Y3CoSi3I in R3m, #160 | r2SCAN meta-GGA | volume: 22.0 Å³/atom
FeCo2Be in Fm-3m, #225 | r2SCAN meta-GGA | volume: 10.1 Å³/atom
ReSbO5 in P212121 | r2SCAN meta-GGA | volume: 17.6 Å³/atom
Cs4HfIn4SiP8 in I222, #23 | DFT (PBEsol) | volume: 28.9 Å³/atom
SnGe2Si in I-42d, #122 | HSE06 hybrid DFT | volume: 24.7 Å³/atom
Y2Fe3Si6 in P-3m1 | r2SCAN meta-GGA | volume: 15.3 Å³/atom
orthorhombic perovskite CaIrO3 | r2SCAN meta-GGA | volume: 11.4 Å³/atom; vs experiment: CaIrO3 (Cmcm): volume = 11.31 Å³/atom (293 K, diffraction)
CrSi2 in Cccm, #66, no spin | r2SCAN meta-GGA | volume: 11.6 Å³/atom; vs experiment: CrSi2 (P6422): volume = 12.02 Å³/atom (diffraction)
Ni6OsZn in Fm-3m, #225 | r2SCAN meta-GGA | volume: 11.2 Å³/atom
KRuO3 in Pm-3m, #221 | r2SCAN meta-GGA | volume: 11.7 Å³/atom
johachidolite (CaAlB3O7) | HSE06 hybrid DFT | volume: 8.5 Å³/atom; vs experiment: volume = 8.51 Å³/atom (diffraction)
ScZr4Co2Ni3Sn5 in C2, #5 | r2SCAN meta-GGA | volume: 19.3 Å³/atom